Computed values

* tetragonal MgHgSi₂P₄ [I-4, #82]: DFT-PBEsol formation energy -0.26 eV per atom
* tetragonal BaTiO3 [P4mm], -0.8% biaxial strain in the (110) plane: DFT-r2SCAN lattice constant a 3.964 Å, lattice constant c 4.080 Å, density 6.040 g/cm³, mean distance to the nearest neighbour 2.085 Å, shortest distance from Ti to its first shell of neighbours 1.831 Å; vs experiment: unstrained BaTiO3 (perovskite, P4mm): density 6.02 g/cm³; unstrained BaTiO3 (tetragonal, P4mm): a = 3.994, c = 4.038 Å (powder, X-ray diffraction)
* cubic Li₄Cl₃Br [Pm-3m, #221]: DFT-HSE06 volume 17.7 Å³ per atom
* tetragonal Mo₂Ni [I4/mcm, #140]: PET-OMat-S (machine-learned potential) bulk modulus 228 GPa
* cubic TiNbVW [F-43m, #216]: HSEsol+SOC calculated band gap 0.00 eV
* tetragonal Cd₂SnSe₄ [I-42m, #121]: DFT-r2SCAN formation energy -0.61 eV per atom
* MgCd2Zn2Te5 [R3m]: DFT-HSE06 calculated band gap 1.89 eV
* Zr3HfCN3 [I4mm]: r²SCAN+D3(BJ) volume 12.1 Å³ per atom
* trigonal BaSi2 [P-3m1], at 4 GPa: OFR2 volume 23.4 Å³ per atom; vs experiment: BaSi2 (P-3m1) at ambient pressure: volume 25.20 Å³/atom (diffraction)
* tetragonal Mg₂SeTe [I-42d, #122]: DFT-HSE06 calculated band gap 3.22 eV
* tetragonal TlF [P4/nmm, #129]: DFT-HSE06 calculated band gap 3.59 eV
* NaHF2 [Pnnm]: DFT-r2SCAN formation energy -2.39 eV per atom; vs experiment: NaHF2 (R-3m): formation enthalpy -920.5 kJ/mol, or -2.385 eV/atom (298.15 K, evaluated thermochemical table)
* tetragonal Au₂Ca₂BiSb [P-4m2, #115]: HSEsol calculated band gap 0.00 eV
* rhombohedral In₂Ga₃AsBi₄ [R3m, #160]: PET-OMat-S+D3(BJ) (machine-learned potential) (remark: without LO-TO splitting) highest zone-center phonon 229 cm⁻¹
* monoclinic AgTaNb₂W₄ [C2/m, #12]: r²SCAN+SOC volume 16.7 Å³ per atom
* monoclinic Hg₃ZnSe₂STe [Cm, #8]: Stillinger-Weber (force field) transverse speed of sound in a polycrystal 1.682 km/s, elastic Debye temperature 186.7 K
* CaO2 [Cmcm]: DFT-PBEsol volume 13.9 Å³ per atom
* tetragonal CaCrMnP₂ [I-4m2, #119], biaxially strained by +1.5% in the (100) plane: BLYP calculated band gap 0.00 eV
* zinc-blende ZnS, +6.75% [110]/[001] shear strain: DFT-r2SCAN static dielectric constant 8.6; vs experiment: unstrained ZnS (cubic, F-43m): static permittivity 8.4
* monoclinic Ge₂SSe₃ [Cm, #8]: rev-vdW-DF2 formation energy -0.22 eV per atom
* NiAl2 [P-62m]: DFT-HSE06 volume 13.2 Å³ per atom
* Ti3GaC [Pm-3m]: DFT-HSE06 density of states within about 0.2 eV of the Fermi level 0.443 states/eV per atom, shear modulus (Hill average) 112.8 GPa, Young's modulus (Hill average) 278.0 GPa, elastic constant C11 369.9 GPa, elastic constant C12 74.64 GPa, elastic constant C44 94.15 GPa
* orthorhombic Li₂SiS₃ [Cmc2₁, #36], under an applied pressure of 8 GPa: DFT-HSE06 volume 16.9 Å³ per atom
* monoclinic HgZn₂CdSSe₃ [Cm, #8], biaxially strained by +1.5% in the (001) plane: Stillinger-Weber (force field) volume 24.9 Å³ per atom